{"formula": "CoIr4", "case": "(0001) surface slab, t_film ≈ 11 Å, surface ∥ parent {111}_cubic, outermost Ir → Ru", "xc": "PBEsol", "DOS within ~0.2 eV of EF [states/eV per atom]": 1.343, "spin polarization near the Fermi level [%]": -6.25, "maximum local spin moment [μB]": 1.494}
{"formula": "Cs2GeI4", "sg": "I4/mmm", "case": "neutral I-on-Ge antisite, 35-atom cell, from the pure elements", "xc": "PET-OMat-S+D3(BJ) (machine-learned potential)", "formation enthalpy [eV]": 1.64}
{"formula": "tetragonal Ag2HgI4", "sg": "I-4", "case": "neutral vacancy on the mercury sublattice (V_Hg), 35-atom simulation cell, with respect to the elemental phases", "xc": "r2SCAN+D3(BJ)", "remark": "doubtful: it includes the strain energy of another functional's geometry", "formation enthalpy [eV]": 2.25}
{"formula": "monoclinic C8Si5Ti3", "sg": "Pm", "case": "neutral vacancy on the titanium sublattice (V_Ti) (site 1 of 3), 32-atom simulation cell, with respect to the elemental phases", "xc": "LDA", "remark": "doubtful: it includes the strain energy of another functional's geometry", "formation enthalpy [eV]": 3.74}
{"formula": "tetragonal HfLaRh2", "sg": "P4/mmm", "case": "(110) slab, thickness t = 4.6 Å", "xc": "PBEsol", "E_surf [J/m^2]": 1.20}
{"formula": "tetragonal Al4GaN2P3", "sg": "I-4m2", "case": "(100) slab, thickness t = 7.2 Å", "xc": "mBEEF", "remark": "doubtful: it includes the strain energy of another functional's geometry", "E_surf [J/m^2]": 0.83}
{"formula": "trigonal Ba3O9Sc2W", "sg": "P-3m1", "case": "neutral vacancy on the scandium sublattice (V_Sc), 30-atom simulation cell, with respect to the elemental phases", "xc": "r2SCAN+rVV10", "formation enthalpy [eV]": 14.27}
{"formula": "monoclinic CoNiPtSi3", "sg": "Pm", "xc": "BEEF-vdW", "ΔHf [eV atom⁻¹]": -0.46}
{"formula": "rhombohedral BKS2", "sg": "R-3c", "case": "(10-11) slab, thickness t = 10.7 Å", "xc": "HSE12s", "theoretical bandgap [eV]": 3.53}
{"formula": "monoclinic Pb4Se2SnTe3", "sg": "Cm", "case": "(010) slab, thickness t = 4.4 Å", "xc": "r2SCAN", "electron affinity [eV]": 3.38}
{"formula": "orthorhombic EuH2", "sg": "Pnma", "case": "(001) slab, thickness t = 10.4 Å", "measured": "bulk EuH2 (Pnma): band gap = 1.85 eV (optical absorption)", "xc": "r2SCAN", "theoretical bandgap [eV]": 0.19}
{"formula": "cubic BaNiSb", "sg": "P213", "xc": "HISS", "DOS within ~0.4 eV of EF [states/eV per atom]": 0.493}
{"formula": "Ca2PtO4", "sg": "Cmmm", "xc": "HSE06", "theoretical maximum gap around the Fermi energy [eV]": 3.096, "theoretical occupied-unoccupied gap [eV]": 3.096}
{"formula": "KNbO3", "sg": "R-3", "case": "(10-11) surface, 9.1 Å film", "xc": "PBEsol", "E_surf [J/m^2]": 0.42}
{"formula": "tetragonal AuGe2Zr", "sg": "P4/nmm", "xc": "PBEsol", "lowest zone-center optical phonon frequency (negative if imaginary) [cm-1]": 32.43}
{"formula": "Ti4Pt4GeSi3", "sg": "I-42m", "case": "As substituting for Si (site 2 of 2), 1 in 6", "xc": "HSE06", "remark": "doubtful: it includes the strain energy of another functional's geometry", "substitutional energy [eV]": 1.29}
{"formula": "rhombohedral IrNi3Sc2", "sg": "R-3m", "case": "neutral vacancy on the nickel sublattice (V_Ni), 24-atom simulation cell, with respect to the elemental phases", "xc": "LDA", "remark": "doubtful: it includes the strain energy of another functional's geometry", "formation enthalpy [eV]": 2.50}
{"formula": "orthorhombic AgScSe4Zr", "sg": "Imma", "xc": "HSE06", "theoretical maximum gap around the Fermi energy [eV]": 0.969, "theoretical occupied-unoccupied gap [eV]": 0.969}
{"formula": "CeSI", "sg": "Pbca", "case": "(001) surface, 7.4 Å film", "xc": "PBEsol", "maximum local spin moment [μB]": 0.867}
{"formula": "tetragonal Ca2MnPd9", "sg": "P4/mmm", "case": "neutral vacancy on the palladium sublattice (V_Pd) (site 4 of 4), 24-atom simulation cell, with respect to the elemental phases", "xc": "PBEsol", "formation enthalpy [eV]": 1.26}
{"formula": "La6SnBi", "sg": "P4/mmm", "case": "In substituting for Sn, 1 in 4", "xc": "HSEsol", "DOS within ~0.4 eV of EF [states/eV per atom]": 1.037}
{"formula": "BaLaNO", "sg": "R3m", "case": "(11-20) surface, 7.5 Å film", "xc": "PBEsol+D3", "electron affinity [eV]": 1.21}
{"formula": "orthorhombic Cs2NiPt2Se4", "sg": "Fmmm", "case": "(110) slab, thickness t = 5.7 Å", "xc": "HLE16", "remark": "doubtful: the gap is so narrow that the bands may be crossed or inverted", "theoretical bandgap [eV]": 0.13}
{"formula": "triclinic BaNb2O8Sn", "sg": "P-1", "case": "neutral vacancy on the oxygen sublattice (V_O) (site 1 of 3), 36-atom simulation cell, with respect to the elemental phases", "xc": "PBEsol", "formation enthalpy [eV]": 4.09}